Simulation summary

At the LDA level, germanium(IV) selenide (#43) shows an electron effective mass of 1.03 m_e.

At the PW91 level, Zr replacing Hf (ZrHf) in AuHf$_{2}$ (#139) (biaxial ε$_{∥}$ = -0.75% on (001), doping level 1/18) shows a density of states within about 0.4 eV of the Fermi level of 0.497 states/eV per atom.

At the vdW-DF level, Cu$_{2}$MoTi (#31) shows a volume of 14.6 Å³/atom.

According to PBEsol, C$_{3}$GeSi$_{4}$ (#1) has a volume of 13.3 Å³/atom.

At the LDA level, the (110) face of cobalt ditelluride (#205) (thickness t = 8.9 Å) shows a work function of 4.93 eV.

At the r2SCAN+rVV10 level, the (11-20) face of hexagonal molybdenum monophosphide (thickness t = 8.0 Å) (remark: doubtful: it includes the strain energy of another functional's geometry) shows a surface energy of 2.89 J/m2.

At the PBEsol level, C$_{4}$CsCuIrRb$_{3}$ (#156) shows a volume of 26.0 Å³/atom.

At the PET-OMat-S (machine-learned potential) level, a neutral Sc monovacancy (VSc) (site 3 of 3) in N$_{7}$Sc$_{5}$Y$_{2}$ (#166) (42-atom supercell, elemental reference states) shows a formation energy of 8.96 eV.

At the HSE06@PBE level, the (11-20) face of wurtzite GeSi (5.9 Å thick hydrogen-passivated film) shows an electron affinity of 2.60 eV.

According to vdW-DF-cx, B replacing Si (BSi) in O$_{4}$SiSn (#65) (1 out of 4) has a net spin moment of the cell of 1 μB and a largest spin moment on one atom of 0.330 μB.

According to PBE, AlGa$_{3}$O$_{6}$ (#8) (remark: doubtful: it includes the strain energy of another functional's geometry) has a formation energy of -2.04 eV/atom.

According to PBE+D3(BJ), S$_{2}$Se$_{2}$SnTa (#6) has a formation energy of -0.67 eV/atom.

According to LDA, SSe$_{3}$W$_{2}$ (#156) has a calculated widest gap near the Fermi level of 0.892 eV and a calculated gap between filled and empty levels of 0.892 eV.

According to r2SCAN, GeO$_{7}$Sc$_{2}$Si (#8) (remark: doubtful) has a hole mass (harmonic mean over directions) of 3.002 m_e.

At the r2SCAN level, the (010) face of strontium sulphite (#11) (thickness t = 10.5 Å) shows a calculated smallest direct gap of 4.479 eV.

According to PBEsol, the (001) face of naquite (iron monosilicide) (thickness t = 11.0 Å) (remark: doubtful) has a surface energy of 2.70 J/m2.

According to PBE, a neutral C vacancy in Si4Ge3C (P-43m) (32-atom cell) has a density of states within about 0.4 eV of the Fermi level of 0.222 states/eV per atom.

According to PBEsol, a neutral B interstitial defect (B$_\text{i}$) in MoN$_{2}$Ti (#164) (36-atom supercell, elemental reference states) has a formation energy of 2.12 eV.

At the PET-OMAD-S (machine-learned potential) level, Si3Ge2Sn (P3m1) shows a formation energy of 0.08 eV/atom.

According to r2SCAN, InGaS3 (C2/m) has a formation energy of -0.77 eV/atom.

According to PBE, the (100) face of FHfN (#31) (thickness t = 8.3 Å) has an ionization potential of 4.32 eV.

At the r2SCAN level, the (100) face of Co$_{2}$NiSi$_{6}$ (#139) (thickness t = 5.7 Å) (remark: doubtful: it includes the strain energy of another functional's geometry) shows a surface energy of 1.87 J/m2.

According to PBE, zirconium(IV) silicate (#216) (remark: doubtful: it includes the strain energy of another functional's geometry) has a formation energy of -2.98 eV/atom. When ZrSiO4 (I41/amd) is measured, the formation enthalpy is -2024 kJ/mol (298 K, NIST-JANAF thermochemical tables).

At the rSCAN level, Al$_{10}$MoW (#149) shows a density of states within about 0.4 eV of the Fermi level of 0.183 states/eV per atom.

According to PBE, GeO$_{8}$SnZr$_{2}$ (#121) has a bulk modulus of 185 GPa.

At the PBEsol level, rock-salt ZnO (Fm-3m) shows a lattice constant a of 4.274 Å, a density of 6.922 g/cm³, a mean distance to the nearest neighbour of 2.137 Å and a mean distance from Zn to its 6 nearest neighbours of 2.137 Å. Experiment gives it a = 4.28 Å (NaCl type) and a density of 6.91 g/cm³ (rock salt).

According to PBEsol, the (11-20) face of ClLuPY (#160) (thickness t = 5.9 Å) has a work function of 3.06 eV.

According to PBE+D3(BJ), AsB$_{2}$N (#1) (remark: doubtful: it relaxed to a cell whose proportions differ from the given one's by over 8%) has a density of states within about 0.4 eV of the Fermi level of 0.178 states/eV per atom.

At the PBE level, neutral Ta on the W site (TaW) in AlNb$_{2}$TaW$_{4}$ (#123) (32-atom supercell, elemental reference states) shows a formation energy of -0.18 eV.

At the r2SCAN level, HgMgTe$_{2}$ (#160) shows a volume of 34.6 Å³/atom.

According to PET-MAD-S 1.6 (machine-learned potential), the (11-20) face of AgHg$_{2}$InY$_{4}$ (#166) (thickness t = 12.9 Å) has a surface energy of 1.04 J/m2.

At the PBEsol level, Mo2WO9 (P-3m1) shows a density of 5.259 g/cm³, a mean distance to the nearest neighbour of 1.896 Å, a lattice constant a of 5.369 Å, a lattice constant c of 6.573 Å, a mean distance from W to its 6 nearest neighbours of 1.904 Å and a mean distance from Mo to its 6 nearest neighbours of 1.895 Å.